compound, symmetry, system, functional, remark, result, observed
W2TeCl5, C2/m, -, r²SCAN+rVV10, -, E_f -0.83 eV atom⁻¹, -
MoOsIr, "P2_1/m, #11", -, r2SCAN, -, bulk modulus B 361 GPa, -
Tl2Hg2Se3S, "P1, #1", -, r²SCAN+rVV10, -, mean atomic volume 29.1 Å³ per atom, -
GeVO4, "I4_1md, #109", -, PBE, -, mean atomic volume 9.9 Å³ per atom, -
EuScAl2O6, "Pmc2_1, #26", -, r2SCAN, -, net magnetic moment μ 0.60 μ_B/atom, -
NbReOs2, Cmcm, (001) surface, r2SCAN, -, work function Φ 4.71 eV, -
Ca2Os3B5, "C2, #5", -, r2SCAN, -, mean atomic volume 14.0 Å³ per atom, volume = 14.06 Å³/atom (diffraction)
SrBeNBr, Cmce, -, HSE06, -, calculated E_gap 3.15 eV, -
Re4Cu3C, P-6m2, -, r2SCAN, -, mean atomic volume 12.7 Å³ per atom, -
Pt2Sb, "Cmc2_1, #36", -, r2SCAN, -, mean atomic volume 18.1 Å³ per atom, -
CsCo2BO4, "P-62c, #190", -, "a learned potential, on a structure that the potential relaxed and DFT didn't", -, "V_MLIP (MLIP-relaxed geometry, not DFT-relaxed) 14.73 Å³ per atom; MLFF formation energy E_form of the MLFF-optimised structure without DFT re-optimisation -1.839 eV atom⁻¹; MLIP energy above competing phases (MLIP-relaxed structure, no DFT relaxation) 48 meV atom⁻¹", -
UOs2P2, "I4/mmm, #139", -, r2SCAN, -, modulus of elasticity in shear 103.9 GPa; Young's modulus 265 GPa, -
Cs2KMoCl6, "Fm-3m, #225", -, r²SCAN+U+rVV10, -, density ρ 3.28 g/cm3; ΔE vs. competing phases -14 meV atom⁻¹, -
cubic antiperovskite Ca3SbN, -, -, r²SCAN+rVV10, -, modulus of elasticity in shear 56 GPa; Young's modulus 129 GPa, -
MgFe2As2, Pmma, -, r2SCAN, -, density ρ 5.02 g/cm3; ΔE vs. competing phases 74 meV atom⁻¹; cohesive energy (E_coh) 3.61 eV atom⁻¹, -
Cs2NaYBi2, "Ibam, #72", -, r²SCAN+rVV10, -, net magnetic moment μ 0.00 μ_B/atom, -
Ta3Mn3B2C, "P-62m, #189", -, PBE, -, bulk modulus B 299 GPa, -
Rb2NaRhBr6, "P-3m1, #164", -, HSE06, -, calculated E_gap 2.96 eV, -
zinc-blende manganese(II) selenide, -, -, r2SCAN, -, mean atomic volume 24.9 Å³ per atom, volume = 24.64 Å³/atom (diffraction)
CaGaSn, "P6_3/mmc, #194", -, r²SCAN+rVV10, -, modulus of elasticity in shear 35 GPa; Young's modulus 85 GPa, -
cobalt sesquioxide, "C2/m, #12", -, r²SCAN+U+rVV10, -, density ρ 5.29 g/cm3; ΔE vs. competing phases 291 meV atom⁻¹, Co2O3 (hexagonal): density = 5.18 g/cm³
Na3GdMn2O6, "P-1, #2", -, PBEsol, -, density ρ 5.00 g/cm3, -
LiCuFeF6, Pc, -, r2SCAN, the magnetic order is undecided, highest magnetic moment on any atom 3.96 μB; Js 0.47 T; magnetic energy difference ΔE = E_other − EFM (lowest-energy other order) 1 meV per magnetic atom, -
Cr2NiBe2, "I4/mmm, #139", -, r2SCAN, -, mean atomic volume 10.8 Å³ per atom, -
Cs2TlBiBr6, R-3, -, r²SCAN+rVV10, -, mean atomic volume 40.0 Å³ per atom, -
KLiBe2As2, "P6_3/mmc, #194", -, r2SCAN, -, net magnetic moment μ 0.00 μ_B/atom, -
Li5CuSbAs, "Pmma, #51", -, HSE06, -, calculated minimum direct band gap 1.43 eV, -
Th2IrP2, "I4/mmm, #139", -, r2SCAN, -, net magnetic moment μ 0.00 μ_B/atom, -
ZnMoTeO6, P21212, -, HSE06, -, calculated minimum direct band gap 4.33 eV; calculated electronic band gap Eg with SOC included 4.17 eV, -
calcium heptafluorotantalate, "Imma, #74", -, HSE06, -, mean atomic volume 22.5 Å³ per atom, -
cesium sodium scandium chloride, "R-3m, #166", -, r²SCAN+rVV10, -, mean atomic volume 28.7 Å³ per atom, -
RhOF, P42/m, -, r2SCAN, -, net magnetic moment μ 0.00 μ_B/atom, -